Computed values

Within DFT (PBEsol), Zr3TiN4 [Pm-3m] is found to have a V/N of 11.3 Å³/atom.

Within DFT (PBEsol), hexagonal Ti3Sn is found to have a V/N of 17.4 Å³/atom.

Within GFN1-xTB (tight binding), B3N2P [I-4m2] (+1% biaxial strain in the (100) plane) is found to have a V/N of 7.9 Å³/atom.

Within DFT-LDA, ordered Sn0.5Si0.5O2 [I41md] is found to have a V/N of 9.8 Å³/atom.

AuAg2In [P3m1] was studied in PET-OMat-S (machine-learned potential) (remark: doubtful: it relaxed to a cell whose proportions differ from the given one's by over 8%), where its V/N equals 19.6 Å³/atom.

zinc-blende aluminium arsenide (+1% uniaxial strain along [001]) was studied in PBE+D3 (remark: doubtful), where its V/N equals 23.1 Å³/atom. As measured, unstrained AlAs (F-43m) has a volume of 22.67 Å³/atom (diffraction).

RuO2 [P42/mnm] (at 6 GPa) was studied in r2SCAN meta-GGA, where its V/N equals 10.2 Å³/atom. In experiments on RuO2 (P42/mnm) at ambient pressure, the volume is 10.45 Å³/atom (diffraction).

CaRh2P2 [I4/mmm] was studied in DFT (PBEsol), where its V/N equals 15.3 Å³/atom.

wurtzite aluminium nitride (at 3 GPa) was studied in DFT (PBE), where its V/N equals 10.5 Å³/atom. Experimentally, AlN (P63mc) at ambient pressure has a volume of 10.43 Å³/atom (diffraction).

Within EAM (force field), L11 PtCu (at 20 GPa) is found to have a V/N of 11.7 Å³/atom.

Within DFT (PBE), CsCl-type BeNi is found to have a V/N of 8.9 Å³/atom.

Within optB88-vdW, C [R-3m] (-4.5% biaxial strain in the (0001) plane) is found to have a V/N of 8.2 Å³/atom. In experiments on unstrained C (Fd-3m), the volume is 5.67 Å³/atom (303 K, diffraction).